Computed values

[MS-B86bl] Al6TaW (C2/m): density of states within about 0.2 eV of the Fermi energy = 0.397 states/eV per atom
[rVV10] BiSbAs2 (R3m), +0.5% uniaxial strain along [1-100] (remark: without LO-TO splitting): highest phonon wavenumber at q = 0 (without LO–TO splitting) = 200 cm⁻¹
[DFT (LDA)] VAuBeO4 (I-4): formation energy = -1.99 eV/atom
[PET-OMat-S+D3(BJ) (machine-learned potential)] rhombohedral Bi2Te3 (R-3m), -2.4% uniaxial strain along [1-100]: energy difference ΔE with respect to the unstrained lattice = 2.116 meV per atom, uniaxial stress σ (positive in tension) = -0.809 GPa
[WC] YCuZn (Cmcm), on the lattice of YPdZn: density of states within about 0.2 eV of the Fermi energy = 0.681 states/eV per atom
[LDA+U] CoBa3N2O (P4/mmm): calculated band gap = 0.00 eV
[DFT-HSE06] Cd3Pd (I4/mmm): density of states within about 0.2 eV of the Fermi energy = 0.251 states/eV per atom, mean carrier speed at the Fermi energy = 12.28 10⁵ m/s
[DFT-PBEsol] InGeTe2 (R-3m): electron-phonon resistivity at 300 K = 38.9 micro-ohm cm
[GLLB-SC] Ge3SeTe2 (P3m1), +2.4% biaxial strain in the (0001) plane: calculated band gap = 1.10 eV
[rev-vdW-DF2] YLaS2 (P4/mmm): density of states within about 0.2 eV of the Fermi energy = 0.551 states/eV per atom, mean carrier speed at the Fermi energy = 6.699 10⁵ m/s
[DFT-PBEsol] ZnO (P3m1), +2.4% biaxial strain in the (0001) plane, other dimensions held: lowest zone-centre optic mode frequency (negative when imaginary) = 59.02 cm⁻¹
[DFT-PBEsol] CdBeSSe (P3m1): Debye temperature from elastic constants = 289.2 K
[DFT-PBEsol] ordered PbS0.25Te0.75 (C2/m), +1.5% uniaxial strain along [010] (remark: doubtful): one-third of the trace of the high-frequency dielectric tensor = 26.99, mean long-wavelength refractive index = 5.195
[DFT-r2SCAN] CsO3I (R3m): volume per atom = 20.5 A^3/atom [expt.: volume 20.37 Å³/atom (296 K, diffraction)]
[DFT-r2SCAN] InGa5P6 (R3): formation energy = -0.48 eV/atom
[DFT-HSE06] Ga3CuP2Te2 (P-4m2): calculated band gap = 1.14 eV